Calculated properties

Task: estimate the PBEsol result for a neutral N monovacancy (next to 6 Hf) in Hf2ZrCN2 in P3m1 (simulation box of 24 atoms).
Answer: mean outward shift of the defect site's first shell of neighbours 0.040 Å and largest shift of a host atom 0.043 Å

Q: What does HSE06@PBE give for the (11-20) surface of NaNCO in R3m (6.9 Å film)?
A: The calculated band gap is 5.93 eV.

Q: What does LDA give for Pb3Zr2TiO9 in P3m1 (remark: doubtful: it includes the strain energy of another functional's geometry)?
A: The energy of formation is -2.71 eV per atom.

Task: estimate the PBE result for AgCuF4 in P21/c (remark: doubtful: the gap is so narrow that the bands may be crossed or inverted).
Answer: calculated smallest direct gap 0.072 eV

Q: What does GLLB-SC give for 2H-molybdenum ditelluride in P63/mmc?
A: The calculated smallest direct gap is 1.369 eV.
In experiments on it, the smallest direct gap is 1.03 eV (room-temperature photoluminescence).

Task: estimate the PBE result for zinc-blende germanium carbide.
Answer: shear modulus (Hill average) 146.2 GPa, Young's modulus (Hill average) 344.0 GPa, energy of mixing from Ge and C in the Fd-3m structure 377.8 meV/atom, longitudinal speed of sound in a polycrystal 8.068 km/s, transverse speed of sound in a polycrystal 5.059 km/s and elastic Debye temperature 718.5 K

Q: What does PBEsol give for neutral interstitial O in rutile-type rhodium dioxide (24-atom supercell, O-rich conditions)?
A: The defect formation energy is 2.99 eV.

Q: What does PBE give for a (001) slab of titania-II (thickness t = 9.9 Å)?
A: The electron affinity is 4.46 eV.
Experiment gives TiO2 (phase not stated) an electron affinity of 4 eV.